| Crystal | Symmetry | System | Theory | Remark | Result | lab value |
|---|---|---|---|---|---|---|
| PbCdSeS | I-4m2 | - | MACE-MPA-0 (machine-learned potential) | - | ω_max(Γ) of the simulation cell 213.3 cm^-1 | - |
| greenockite (cadmium sulfide) | - | (11-20)-oriented surface, 4.2 Å thin film | DFT-PBE | - | electron affinity (EA) 3.8 eV | CdS (P63mc): electron affinity 4.8 eV (single crystal, photoemission) |
| Mg5Zn2O7 | C2/m | - | DFT-r2SCAN | - | calculated lowest direct bandgap 4.199 eV | - |
| AlV | P-6m2 | (11-20)-oriented surface, 6.8 Å thin film | DFT-PBEsol | - | workfunction 4.1 eV | - |
| WMo₃Te₅Se₃ | Pm | - | r²SCAN+rVV10 | - | enthalpy of formation -0.4 eV/atom | - |
| Ru₂Si | Pnma | - | PET-OMAD-S (machine-learned potential) | - | volume 13 A^3/atom | - |
| Hg₂SSe | P3m1 | (11-20)-oriented surface, 6.4 Å thin film | PET-OMAD-S (machine-learned potential) | - | surface energy per unit area 0.2 J m⁻² | - |
| WMoTeS3 | - | sheet | optB88-vdW | doubtful | ionization energy 4.9 eV | - |
| wurtzite indium arsenide | P6₃mc | (10-10)-oriented surface, 11.1 Å thin film | DFT-PBEsol | - | electron affinity (EA) 4.3 eV | InAs (zincblende, F-43m): electron affinity 4.9 eV (298 K) |
| P-copper tungsten sulfide | - | 2D form, 2 ML | optB88-vdW | - | electron affinity (EA) 4.5 eV | - |
| ZrTiO4 | P21212 | (010) surface, 10.3 Å film | PET-OMat-S (machine-learned potential) | - | surface energy per unit area 1.0 J m⁻² | - |
| WMoO₄ | - | substitutional Ru on the Mo site (RuMo) in a sheet, 1/6 substitution | DFT-PBE | - | calculated widest band gap in the vicinity of the Fermi level 0.420 eV; calculated occupied-unoccupied gap 0.271 eV | - |
| In₂Al₂AsSb₃ | Pm | neutral Sb vacancy (VSb) (site 3 of 6), 32-atom supercell, elemental reference states | r²SCAN+rVV10+SOC | doubtful: it includes the strain energy of another functional's geometry | formation energy 3.2 eV | - |
| WP | I41md | (110) surface, 5.7 Å film | PET-OMat-S (machine-learned potential) | - | surface energy per unit area 1.9 J m⁻² | - |
| GaNbS2Se2 | Pm | - | r²SCAN+D3(BJ) | doubtful: the gap is so narrow that the bands may be inverted | effective mass of electrons 0.25 m_e | - |
| InGaNAs | P3m1 | (11-20) surface, 3.7 Å film | PET-OMat-S (machine-learned potential) | - | surface energy per unit area -0.1 J m⁻² | - |
| AlBNP | Cm | (010)-oriented surface, 6.1 Å thin film | DFT-PBEsol | - | electron affinity (EA) 3.8 eV | - |
| In₄N₃P | P-43m | substitutional Si on the P site (SiP), 1/4 substitution | LAK | doubtful: it includes the strain energy of another functional's geometry | substitutional energy 2.9 eV | - |
| Lu₂AlGaO₆ | Cm | - | DFT-PBEsol | - | enthalpy of formation -3.0 eV/atom | - |
| B₂CTe | R3m | substitutional As on the Te site (AsTe), x_As = 14.3% | rev-vdW-DF2 | - | near-Fermi-level density of states (DOS, window half-width ≈ 0.4 eV) 0.175 states/eV per atom | - |
| Hg₃Zn₂Te₅ | Imm2 | - | DFT-r2SCAN | doubtful: the gap is so narrow that the bands may be inverted | effective mass of electrons 0.03 m_e | - |
| VSiC₂ | P3m1 | - | MACE-MPA-0 (machine-learned potential) | - | bulk modulus K 181 GPa | - |
| rock-salt barium oxide | - | (110)-oriented surface, 6.0 Å thin film | DFT-PBE | - | surface energy per unit area 1.0 J m⁻² | - |
| L12 LaPb₃ | Pm-3m | (111)-oriented surface, 8.6 Å thin film | DFT-PBE | - | surface energy per unit area 0.5 J m⁻² | - |
| L11 PtCu | - | (10-10)-oriented surface, 6.3 Å thin film | DFT-PBE | - | ⟨d_NN⟩ 2.590 Å; z_max − z_min of the slab's atomic positions 5.295 Å; shortest nearest-neighbor distance 2.543 Å | - |
| MoWSe4 | C2/m | sheet, 2 layers | DFT-PBE | - | calculated E_g 1.1 eV | Mo0.5W0.5Se2 (monolayer, P63/mmc): optical gap 1.57 eV (monolayer, 300 K, photoluminescence) |
| In2GaAl2P5 | R3m | (11-20) surface, 4.0 Å film | PET-OMat-S (machine-learned potential) | - | surface energy per unit area 0.5 J m⁻² | - |
| Ta₂WN₃ | P-62m | - | PET-MAD-S 1.6 (machine-learned potential) | without LO-TO splitting | ω_max(Γ) 758 cm^-1 | - |
| SnSb2S2Te2 | R3m | Se substituting for Te (3-fold site), 1 in 8 | rev-vdW-DF2 | - | substitutional energy -0.1 eV | - |
| In₃Al₂GaAs₃Sb₃ | Cm | - | PBE+D3 | - | near-Fermi-level density of states (DOS, window half-width ≈ 0.4 eV) 0.098 states/eV per atom | - |
| NiSi | Pmmn | (010) surface, 9.8 Å film | vdW-DF2 | doubtful: it includes the strain energy of another functional's geometry | surface energy per unit area 1.1 J m⁻² | - |
| Ti₅Te₄ | I4/m | (001)-oriented surface, 3.7 Å thin film | optB88-vdW | - | ionization energy 4.1 eV | - |